First-principles data

With r2SCAN, we obtain for Mg$_2$Co$_3$O$_8$ (R$\bar{3}$m, no. 166) a modulus of rigidity of 65 GPa and an elastic modulus of 173 GPa.
With r2SCAN, we obtain for PrSn$_2$ (Cmmm, no. 65) a modulus of rigidity of 31 GPa and an elastic modulus of 77 GPa.
With r2SCAN+rVV10, we obtain for ScTiSb (P4/nmm, no. 129) a modulus of rigidity of 49 GPa and an elastic modulus of 126 GPa.
With r2SCAN, we obtain for ThSnPo (P4/nmm, no. 129) a modulus of rigidity of 39 GPa and an elastic modulus of 98 GPa.
With r2SCAN, we obtain for ZrTiO4 (P21212) a modulus of rigidity of 82 GPa and an elastic modulus of 217 GPa. Measurements on ZrTiO4 (alloy, Pbcn) find a Young's modulus of 161 GPa (impulse excitation on ceramics of several porosities).
Calculations on Na$_3$YSi$_2$O$_7$ (P6$_3$, no. 173) with r2SCAN yield a modulus of rigidity of 44 GPa and an elastic modulus of 111 GPa.
With r2SCAN, we obtain for B2 ZrRu a modulus of rigidity of 89 GPa and an elastic modulus of 231 GPa.
With r2SCAN, we obtain for Sr4CaO5 (R-3m) a modulus of rigidity of 62 GPa and an elastic modulus of 154 GPa.
Calculations on paulmooreite (Pb$_2$As$_2$O$_5$) with r2SCAN yield a modulus of rigidity of 21 GPa and an elastic modulus of 51 GPa.
With r2SCAN, we obtain for AgSi$_{23}$O$_{48}$ (P1, no. 1) a modulus of rigidity of 15 GPa and an elastic modulus of 39 GPa.
Calculations on Mn$_2$Co$_3$Al (P$\bar{3}$m1, no. 164) with r2SCAN yield a modulus of rigidity of 124 GPa and an elastic modulus of 307 GPa.
With r2SCAN, we obtain for Ca$_4$MgAu (F$\bar{4}$3m, no. 216) a modulus of rigidity of 12 GPa and an elastic modulus of 31 GPa.
With r2SCAN, we obtain for LuPdGa$_2$ (Cmcm, no. 63) a modulus of rigidity of 57 GPa and an elastic modulus of 147 GPa.
With r2SCAN, we obtain for Mn3SnC (Pm-3m) a modulus of rigidity of 62 GPa and an elastic modulus of 153 GPa.
Calculations on La$_2$ZnNiO$_6$ (R$\bar{3}$, no. 148) with r2SCAN yield a modulus of rigidity of 61 GPa and an elastic modulus of 164 GPa.
Calculations on La(HCO$_2$)$_3$ (R3m, no. 160) with r2SCAN yield a modulus of rigidity of 28 GPa and an elastic modulus of 74 GPa.
Calculations on CsCuO (I4/mmm) with r2SCAN+rVV10 yield a modulus of rigidity of 10 GPa and an elastic modulus of 28 GPa.
Calculations on Pb2TeCl2 (P-3m1) with r2SCAN+rVV10 yield a modulus of rigidity of 14 GPa and an elastic modulus of 38 GPa.
With r2SCAN, we obtain for PtSnTe (P2$_1$3, no. 198) a modulus of rigidity of 61 GPa and an elastic modulus of 154 GPa.
Calculations on AgZn$_{16}$Sn$_{15}$As$_{24}$N$_8$ (P1, no. 1) with r2SCAN yield a modulus of rigidity of 35 GPa and an elastic modulus of 90 GPa.
With PBEsol, we obtain for Ti3AlB4 (P-6m2) a modulus of rigidity of 174 GPa and an elastic modulus of 401 GPa.
With r2SCAN, we obtain for Sc$_5$Sb$_4$Se (R$\bar{3}$m, no. 166) a modulus of rigidity of 44 GPa and an elastic modulus of 109 GPa.
With r2SCAN, we obtain for PrPdIn$_5$ (P4/mmm, no. 123) a modulus of rigidity of 29 GPa and an elastic modulus of 75 GPa.
Calculations on ZrNb$_2$C$_2$ (Immm, no. 71) with r2SCAN yield a modulus of rigidity of 135 GPa and an elastic modulus of 332 GPa.